Hg3MgSe3Te in P3m1, no. 156 was studied in PBEsol, where its computed bandgap energy equals 0.0 eV.
Within vdW-DF-cx, HfSeH2 in R3m, no. 160 (with the lattice vectors of HfSH2) is found to have a computed bandgap energy of 0.3 eV.
Within DSH, bismuthinite (bismuth sulfide) is found to have a computed bandgap energy of 2.0 eV. In experiments on Bi2S3 (Pnma), the band gap is 1.25 eV (orthorhombic).
Within HSE06, Zn3Hg2Cd3S8 in P3m1, no. 156 (ε_biax = -1% in the (0001) plane) is found to have a computed bandgap energy of 1.6 eV.
RhTi2Mg in P4mm, no. 99 (6 GPa) was studied in r2SCAN, where its computed bandgap energy equals 0.0 eV.
Ba3FeBi2O9 in P-3m1 (+6.75% shear strain between [11-20] and [1-100]) was studied in HSE06, where its computed bandgap energy equals 0.0 eV.
MnFeB2 in Amm2 (+4.5% biaxial strain in the (001) plane) was studied in HISS, where its computed bandgap energy equals 0.0 eV.
Y2Ni2CSi2 in C2/m (at 1.5 GPa) was studied in HSE06, where its computed bandgap energy equals 0.0 eV.
Within HSE06, CdSe in Fm-3m (-1% biaxial strain in the (001) plane) (remark: doubtful) is found to have a computed bandgap energy of 0.5 eV. Experiment gives unstrained CdSe (phase not stated) a band gap of 1.83 eV (single crystal, 80 K, direct).
Within LDA, ZnZr3Ti2 in P4/mmm is found to have a computed bandgap energy of 0.0 eV.
MnInP in P4/nmm, no. 129 was studied in SOGGA, where its computed bandgap energy equals 0.0 eV.
3R-tungsten diselenide (ε_biax = +1% in the (0001) plane) was studied in vdW-DF2, where its computed bandgap energy equals 0.8 eV. Experimentally, unstrained WSe2 (P63/mmc) has a band gap of 1.16 eV (single crystal, indirect, photocurrent spectroscopy).
Ni2ZrSb in P63/mmc, no. 194 was studied in r2SCAN, where its computed bandgap energy equals 0.0 eV.
Within WC, HgZn4MgSe4Te2 in Cm, no. 8 is found to have a computed bandgap energy of 0.7 eV.
TaPd2 in Immm (-0.75% biaxial strain in the (100) plane) was studied in PBEsol, where its computed bandgap energy equals 0.0 eV.
Sn2Mn2InLi in Imma, no. 74 was studied in PBEsol+DMFT, where its computed bandgap energy equals 0.0 eV.
HgAu2SiS2Se2 in C2, no. 5 (with the lattice vectors of Ag2HgSiS2Se2) was studied in PBEsol+D3(BJ), where its computed bandgap energy equals 1.2 eV.
CaSr3S4 in P4/mmm (+3% biaxial strain in the (100) plane) was studied in HSE06, where its computed bandgap energy equals 3.4 eV.
Within HSE06+D3(BJ), Mg2SCl2 in P-3m1, no. 164 is found to have a computed bandgap energy of 5.2 eV.
Zn2Cd2Mg2Se5S in C2, no. 5 was studied in HSE06, where its computed bandgap energy equals 2.4 eV.
Within TASK, MgNaAsO4 in I-4, no. 82 (10 GPa) is found to have a computed bandgap energy of 6.6 eV.
gadolinium scandate in Pnma, no. 62 (+2% uniaxial strain parallel to [100]) was studied in HSE06, where its computed bandgap energy equals 6.0 eV.
Pb2GeSiTe8 in C2/m was studied in PBEsol, where its computed bandgap energy equals 0.0 eV.
Within r²SCAN+rVV10, RbCsH4P2 in Pm, no. 6 is found to have a computed bandgap energy of 2.2 eV.
yttrium tantalate in C2/m, no. 12 was studied in revPBE0, where its computed bandgap energy equals 6.2 eV. When YTaO4 (phase not stated) is measured, the optical gap is 5.1 eV (absorbance spectrum).
GaZnScO4 in Imma, no. 74 was studied in evGW0@r²SCAN, where its computed bandgap energy equals 4.9 eV.
AlYLaMg in F-43m, no. 216 was studied in LAK, where its computed bandgap energy equals 0.0 eV.
Within HSE06, AsNO in I212121, no. 24 (with the lattice vectors of PNO) is found to have a computed bandgap energy of 4.3 eV.
Within HSE06, Hg7Se3Te4 in R3m, no. 160 is found to have a computed bandgap energy of 0.0 eV.
BaPbF6 in R-3 was studied in MN12-SX, where its computed bandgap energy equals 5.5 eV.
In4GaP2As3 in Imm2, no. 44 (ε_biax = +2% in the (001) plane) was studied in LDA, where its computed bandgap energy equals 0.0 eV.
TaBaNO2 in P4mm, no. 99 was studied in DD-r²SCANH, where its computed bandgap energy equals 3.0 eV. When TaBaNO2 (alloy, Pm-3m) is measured, the band gap is 1.87 eV (diffuse reflectance).